Simulation summary

According to DFT (PBEsol), In$_{2}$AlAs$_{3}$ (Cmc2$_{1}$) has a volume of 26 Å³/atom.
At the PET-MAD-S 1.6 (machine-learned potential) level, Ta$_{2}$NbRu$_{3}$GeSi$_{2}$ (Amm2) shows a volume of 15 Å³/atom.
At the TM level, HfCo$_{2}$Ni$_{2}$Ga$_{3}$ (P$\bar{4}$m2) shows a volume of 13 Å³/atom.
According to DFT (PBEsol), CsNaMg2Sb2 (C2/m) has a volume of 32 Å³/atom.
At the DFT (PBEsol) level, ordered Zr$_{0.5}$Ti$_{0.5}$Fe$_{2}$Zn$_{20}$ (F$\bar{4}$3m) shows a volume of 14 Å³/atom.
At the Stillinger-Weber (force field) level, Zn3STe2 (Cc) shows a volume of 25 Å³/atom.
At the MACE-MPA-0 (machine-learned potential) level, Hg4Pd5 (I4/mmm) shows a volume of 18 Å³/atom.
According to DFT (PBEsol), Sc$_{6}$SbSe$_{5}$ (C2/m) has a volume of 20 Å³/atom.
At the MACE-MPA-0 (machine-learned potential) level, Ni3In2 (P63/mmc) shows a volume of 16 Å³/atom.
At the Stillinger-Weber (force field) level, ordered Hg$_{0.8}$Zn$_{0.2}$Se$_{0.4}$Te$_{0.6}$ (Imm2) shows a volume of 30 Å³/atom.
According to HSE06 hybrid DFT, Hf$_{2}$TiSnZn$_{2}$N$_{2}$ (Amm2) has a volume of 15 Å³/atom.
At the HSE06 hybrid DFT level, RbScHgBr$_{6}$ (P312) shows a volume of 38 Å³/atom.
According to PET-OMAD-S (machine-learned potential), Zr$_{3}$CuN (Cmcm) has a volume of 16 Å³/atom.
According to HSE06 hybrid DFT, PbCd$_{3}$Se$_{4}$ (Cm) has a volume of 30 Å³/atom.
According to SevenNet-l3i5 (machine-learned potential), LaRhSn (P$\bar{6}$2m) has a volume of 23 Å³/atom.
According to non-SCC DFTB (tight binding), low cristobalite (silicon dioxide) has a volume of 14 Å³/atom. As measured, SiO2 (P41212) has a volume of 14.27 Å³/atom (296 K, diffraction).
According to r2SCAN meta-GGA, ordered Ta$_{0.2}$Nb$_{0.8}$ (I4/m) has a volume of 18 Å³/atom.
According to r2SCAN meta-GGA, MoIr$_{4}$Cu$_{3}$Al$_{4}$ (C2) has a volume of 14 Å³/atom.
According to DFT (PBEsol), CSi7 (C2/m) has a volume of 18 Å³/atom.
According to r2SCAN meta-GGA, Cd$_{2}$Zn$_{4}$STe$_{5}$ (Cm) has a volume of 29 Å³/atom.
At the DFT (PBEsol) level, V2CoNi5 (I4/mmm) shows a volume of 11 Å³/atom.
At the DFT-LDA level, Sc$_{2}$Rh$_{4}$ZnAgB (I4mm) shows a volume of 14 Å³/atom.
At the MACE-MPA-0 (machine-learned potential) level, Zr$_{2}$NiP$_{2}$ (P6$_{3}$/mmc) shows a volume of 16 Å³/atom.
According to rVV10, ordered MoSe$_{1.5}$Te$_{0.5}$ (Pm) has a volume of 23 Å³/atom.
At the EAM (force field) level, Co$_{2}$Pd$_{3}$Ni$_{2}$ (R3m) shows a volume of 13 Å³/atom.
At the r²SCAN+SOC level, YCu$_{2}$Zn (Pnma) shows a volume of 17 Å³/atom.
According to DFT (PBEsol), Fe$_{4}$Rh$_{5}$Cu (P4/mmm) has a volume of 13 Å³/atom.
At the HSE06 hybrid DFT level, Cs$_{2}$BaZnCdS$_{4}$ (Cm) shows a volume of 32 Å³/atom.
According to DFT (PBEsol), Ca$_{3}$Mg$_{5}$C$_{16}$ (Fmmm) has a volume of 14 Å³/atom.
According to DFT (PBEsol), ordered MgZr$_{0.25}$Ti$_{0.75}$O$_{3}$ (P$\bar{1}$) has a volume of 10 Å³/atom.
At the HSE06 hybrid DFT level, ordered CsLiSe$_{0.75}$S$_{0.25}$ (Cm) shows a volume of 38 Å³/atom.
At the r2SCAN meta-GGA level, Cd$_{2}$HfSnO$_{6}$ (P2$_{1}$/c) shows a volume of 12 Å³/atom.